BST50 (space group P4mm, no. 99), under uniaxial strain of -1.2% in the [100] direction / GGA-PBE / volume 13 Å³/atom
Sn3GeO8 (space group Immm) / rigid-ion Morse (force field) / volume 11 Å³/atom
Pb2MgH6 (space group I4/mmm) / DFT-LDA / volume 11 Å³/atom
ZnCdGe$_2$O$_6$ (space group R3, no. 146) / GGA-PBEsol / volume 11 Å³/atom
Zn$_5$Co$_3$Ru$_2$ (space group P$\bar{6}$m2, no. 187) / SevenNet-0 (machine-learned potential) / volume 13 Å³/atom
Ag2CO3 (space group P21/m), +4.5% biaxial strain in the (100) plane / r²SCAN / volume 13 Å³/atom [experiment: unstrained Ag2CO3 (P21/m): volume 12.57 Å³/atom (diffraction)]
Ga3NPAs (space group P3m1), +1.2% biaxial strain in the (11-20) plane / GGA-PBE / volume 19 Å³/atom
Ga$_2$NP (space group R3m, no. 160) / SevenNet-0 (machine-learned potential) / volume 17 Å³/atom
Y$_3$Si$_6$N$_{11}$ (space group P4bm, no. 100), biaxially strained by -1.5% in the (001) plane / r²SCAN / volume 12 Å³/atom
BiIn$_2$Ni$_6$Sb (space group Pmm2, no. 25), biaxially strained by -0.5% in the (100) plane / PET-OMat-S (machine-learned potential) / volume 16 Å³/atom
zirconium germanate (space group Cmmm, no. 65) / GGA-PBE / volume 12 Å³/atom [experiment: ZrGeO4 (I41/a): volume 10.41 Å³/atom (diffraction)]
Fe$_5$Mn$_3$ (space group Cmm2, no. 35), at 12 GPa / PET-OMat-S (machine-learned potential) / volume 10 Å³/atom
CrTi$_4$N$_5$ (space group R$\bar{3}$m, no. 166), at 6 GPa / MACE-MPA-0 (machine-learned potential) / volume 9 Å³/atom
Ta3Nb4P7 (space group C2/m) / MACE-MPA-0 (machine-learned potential) / volume 16 Å³/atom
h-MgO (space group P63/mmc), started as P63/mmc / SevenNet-l3i5 (machine-learned potential) / volume 11 Å³/atom [experiment: MgO (Fm-3m): volume 9.35 Å³/atom (300 K, diffraction)]
SnTiBa$_2$O$_6$ (space group P4/mmm, no. 123), under uniaxial strain of +2% in the [001] direction / GGA-PBE / volume 14 Å³/atom
high quartz (silica) / rev-vdW-DF2 / volume 14 Å³/atom [experiment: volume 13.23 Å³/atom (diffraction)]
silver nitrite (space group Imm2, no. 44), under uniaxial strain of +1.2% in the [100] direction / DFT-LDA / volume 12 Å³/atom [experiment: unstrained AgNO2 (Imm2): volume 14.10 Å³/atom (diffraction)]
Sr2SnTiO6 (space group P4/mmm), started as P4/mmm / GGA-PBEsol / volume 13 Å³/atom
Sn2PbZrO6 (space group Fm-3m) / GGA-PBEsol / volume 14 Å³/atom
InZnAlO$_4$ (space group R3m, no. 160) / GGA-PBEsol / volume 11 Å³/atom
Fe2Pt2Co3 (space group I4/mmm), +3% biaxial strain in the (100) plane / MACE-MPA-0 (machine-learned potential) / volume 13 Å³/atom
AuSbTe$_2$ (space group R3m, no. 160), biaxially strained by -0.5% in the (0001) plane / DFT-LDA / volume 26 Å³/atom
bcc niobium, at 16 GPa / LAK / volume 18 Å³/atom [experiment: Nb (Im-3m) at ambient pressure: volume 18.07 Å³/atom (diffraction)]
MoSc$_2$N$_2$O$_2$ (space group P$\bar{6}$m2, no. 187) / GGA-PBEsol / volume 12 Å³/atom
HfGe (space group P-3m1) / DFT-LDA / volume 19 Å³/atom
GeIn$_2$S$_2$Te$_2$ (space group I$\bar{4}$m2, no. 119) / PET-OMat-S (machine-learned potential) / volume 27 Å³/atom
Pt$_2$Ni$_2$GeSi$_3$ (space group Pm, no. 6), at 2.5 GPa / GGA-PBEsol / volume 14 Å³/atom
In4GaAlP6 (space group Cm) / PET-MAD-S 1.6 (machine-learned potential) / volume 24 Å³/atom
Sn$_3$Ge (space group P$\bar{4}$m2, no. 115), biaxially strained by -2.4% in the (001) plane / GGA-PBE / volume 33 Å³/atom
wurtzite boron nitride, biaxially strained by +0.75% in the (0001) plane / GFN1-xTB (tight binding) / volume 6 Å³/atom [experiment: unstrained BN (F-43m): volume 5.91 Å³/atom (diffraction)]
SnZrSr$_2$O$_6$ (space group P4mm, no. 99) / GGA-PBEsol / volume 14 Å³/atom